When LaNiGeH in P4/nmm is calculated with r2SCAN, the shear modulus is 40 GPa and the Young's modulus is 104 GPa.
When ScHf44B90 in Cmmm is calculated with r2SCAN, the E_f is -1.07 eV/atom.
We ran HSE06 on orthorhombic KGe2N3 in Cmc2_1 and found that its theoretical direct gap Eg^dir is 3.33 eV.
We ran r2SCAN on Mn2Fe7 in P-3m1 and found that its largest atom-resolved magnetic moment is 3.51 Bohr magnetons, its μ_0M_s is 2.71 T, its absolute value of the spin polarization at EF is 64 % and its min(E_non-FM) − EFM is 54 meV per magnetic atom.
We ran r2SCAN+rVV10 on monoclinic VI2Br in C2/m and found that its bulk modulus B is 16 GPa.
When the tetragonal Zr2Zn(100) surface in I4/mmm is calculated with r2SCAN, the E_vac − EF is 3.58 eV.
We ran r2SCAN on the (0001) surface of Zr2Ti2C3 in R-3m (remark: on (0001), next to Ti) and found that its r2SCAN dissociative adsorption energy of H2O (adjacent fragments) is -3.66 eV.
We ran r2SCAN on Y4Mg3Pt2 in P2/m and found that its magnetic moment per atom is 0.00 μ_B/atom.
We ran r2SCAN on the (001) surface of Ba8Sr7CaTi16O48 in I4/mmm and found that its specific surface energy is 1.11 J/m^2.
We ran r2SCAN on trigonal Ag8Al7MoO16 in P-3m1 and found that its shear modulus is 55 GPa and its Young's modulus is 149 GPa.
When monoclinic Sc2ZrN3 in P2/m is calculated with r2SCAN+rVV10, the bulk modulus B is 237 GPa.
We ran r2SCAN on monoclinic LaTaO4 in C2/c and found that its E_f is -3.52 eV/atom.
We ran r2SCAN on hexagonal Zr2Ni12P7 in P-6 and found that its atomic volume is 11.8 Å³/atom. Experimentally, Zr2Ni12P7 (P-6) has a volume of 11.93 Å³/atom (diffraction).
We ran r2SCAN+rVV10 on RbVN2 in I-42d and found that its D_calc is 4.07 g cm⁻³, its energy relative to competing phases is -176 meV atom⁻¹ and its cohesive energy (E_coh) is 4.83 eV/atom.
When orthorhombic BaZn5 in Cmcm is calculated with r2SCAN+rVV10, the bulk modulus B is 61 GPa.
We ran r2SCAN on Fe2VGa in Fm-3m and found that its E_f is -0.16 eV/atom.
We ran r2SCAN on Be15InSi16As32 in I-4 and found that its shear modulus is 53 GPa and its Young's modulus is 132 GPa.
When the cubic NiCd(111) surface in Fd-3m is calculated with r2SCAN, the H2O adsorption energy (r2SCAN) is -0.64 eV, the NH3 adsorption energy (r2SCAN) is -1.07 eV and the E_ads(H2O) − E_ads(NH3) (r2SCAN) is 0.424 eV.
We ran HSE06 on trigonal Ba2InRuO6 in P-3m1 and found that its theoretical direct gap Eg^dir is 2.66 eV.
When half-Heusler NbIrGe is calculated with HSE06, the theoretical direct gap Eg^dir is 1.96 eV and the theoretical band gap including spin-orbit coupling is 1.27 eV.
We ran r2SCAN on CaAg2O4 in I41/a and found that its r2SCAN electronic dielectric constant is 7.41.
When hexagonal Hf2Se in P6_3/mmc is calculated with r2SCAN, the D_calc is 11.56 g cm⁻³, the energy relative to competing phases is -22 meV atom⁻¹, the cohesive energy (E_coh) is 6.02 eV/atom and the total DOS at the Fermi energy is 0.35 per eV per atom.
We ran RPBE on the orthorhombic ZrCuSi(210) surface in Pnma and found that its RPBE molecular adsorption energy of H2 is -0.20 eV.
We ran r2SCAN on V_Au× in L21 ScAu2In (Au-rich chemical potentials) and found that its E_f is 0.80 eV.